First-principles data

In experiments on MoRh3 (P63/mmc), the volume is 14.02 Å³/atom (diffraction). We ran PBE on D019 MoRh$_{3}$ (P6$_{3}$/mmc, #194) and found that its cell volume per atom is 14.3 A^3/atom. Experiment gives NbNi3 (Pmmn) a volume of 12.44 Å³/atom (diffraction). When orthorhombic NbNi$_{3}$ (Pmmn, #59) is calculated with PET-MAD-S 1.6 (machine-learned potential), the cell volume per atom is 12.1 A^3/atom.